First-principles data

formula; space group; theory; remark; result; experimental value
GaV4S8; F-43m; vdW-DF-cx; -; spin moment per V atom 0.14 μ_B; GaV4S8 (rhombohedral lacunar spinel, R3m): ordered moment 0.22 μB (for V, 1.5 K, powder neutron diffraction)
MoPt2-type VPt2; Immm, #71; OFR2; -; spin moment per V atom 0.00 μ_B; -
VAu2; Cmcm, #63; r2SCAN meta-GGA; -; spin moment per V atom 2.22 μ_B; -
D022 VPt3; I4/mmm, #139; r2SCAN0; -; "spin moment per V atom 2.01 μ_B; spin moment per Pt atom 0.36 μ_B"; VPt3 (phase not stated): ordered moment 1 μB (for V, 1.7 K, atomically ordered)
VOCl; Pmmn; BLYP; it relaxed far from the starting structure; spin moment per V atom 1.53 μ_B; ordered moment 1.3 μB (for V, 2 K, neutron powder diffraction)
calcite-type VBO3; R-3c; PBE+U; -; spin moment per V atom 1.61 μ_B; -
A15 vanadium-gallium; Pm-3n, #223; optB86b-vdW; -; spin moment per V atom 0.00 μ_B; -
D022 vanadium trialuminide; -; r2SCAN meta-GGA; -; spin moment per V atom 0.00 μ_B; -
hexavanadium tridecaoxide; C2/m, #12; r2SCAN meta-GGA; -; spin moment per V atom 0.76 μ_B; -
rhombohedral vanadium sesquioxide; -; optB86b-vdW; -; spin moment per V atom 1.07 μ_B; ordered moment 1.2 μB (for V)
C15 ZrV2; Fd-3m; LAK; -; spin moment per V atom 1.53 μ_B; -
vanadium(III) chloride; R-3, #148; revPBE; it relaxed far from the starting structure; spin moment per V atom 1.79 μ_B; -
LaVI5O16; P21/c; LAK; -; spin moment per V atom 0.73 μ_B; -
KV4O10; Cmcm, #63; PBE+U; -; spin moment per V atom 0.30 μ_B; -
V; Im-3m; r2SCANh; -; spin moment per V atom 0.58 μ_B; -
NaV2O4; C2/c, #15; HSEsol; -; spin moment per V atom 1.14 μ_B; -